Calculated properties

## monoclinic CsIClF (P2_1/m)
r2SCAN results
density: 3.39 g/cm³
cohesive energy: 2.67 eV/atom

## ZrMoTc2 (Fm-3m)
r2SCAN results
volume: 16.1 Å³/atom

## monoclinic cesium dihydrogen phosphate (P2_1)
DD-r2SCANH with spin-orbit coupling results
excess of the least direct gap over the band gap by DD-r2SCANH: 0.09 eV

## tetragonal Li11O8P (P-42m)
r2SCAN results
volume: 8.7 Å³/atom

## cubic perovskite barium titanate
r2SCAN results
mean electron mass: 0.73 m_e
experiment: BaTiO3 (phase not stated): electron mass = 10 m_e (smallest effective mass, slightly oxygen-deficient)

## tetragonal Ir2CaSi2 (I4/mmm)
r2SCAN results
volume: 16.7 Å³/atom

## Cu2Ga4Te7 (C2)
r2SCAN+rVV10 results
density: 5.83 g/cm³
energy above competing phases: -2 meV/atom
cohesive energy: 3.27 eV/atom
experiment: Cu2Ga4Te7 (sphalerite, F-43m): density = 5.93 g/cm³ (X-ray)

## rhombohedral InSb2Te (R-3m), wavelength: 532, thickness: 10
PBE results
yellowness b*: 2
chroma C*: 2
share of sunlight that a flat surface absorbs: 8 %
share of daylight that a film 10 nm thick passes: 28 %
width of the hyperbolic range of photon energy: 0.00 eV

## K2YScSe4 (P2/m)
HSE06 results
calculated least direct gap: 2.49 eV

## 6H hexagonal perovskite barium germanate
r2SCAN results
electronic permittivity: 4.46
lowest optical vibration at Γ: 76 cm⁻¹
highest vibration at Γ, with the longitudinal shift: 713 cm⁻¹
lowest polar vibration: 154 cm⁻¹
static birefringence: 0.080

## LiPaF6 (Fm-3m), gap: own, wavelength: 589, thickness: 500
r2SCAN with independent particles and r2SCAN's gap, where absorption reaches 1 per μm results
remark: by direct transitions alone, 0.59 eV above the indirect gap
photon energy at which absorption reaches 1 per μm: 5.53 eV

## hexagonal PdZr6Sb2 (P-62m)
PBE results
energy of formation: -0.62 eV/atom

## rhombohedral GaInO3 (R3c)
r2SCAN results
net moment: 0.00 μB/atom

## hexagonal MoTaB4 (P6/mmm)
r2SCAN results
density: 9.93 g/cm³
cohesive energy: 6.87 eV/atom
states at Fermi level: 0.36 per eV per atom

## rhombohedral Al8CdAg (R3m)
r2SCAN results
net moment: 0.00 μB/atom

## β-tin selenide
vdW-DF-cx results
volume: 25.9 Å³/atom
experiment: SnSe (Fm-3m): volume = 27.27 Å³/atom (diffraction)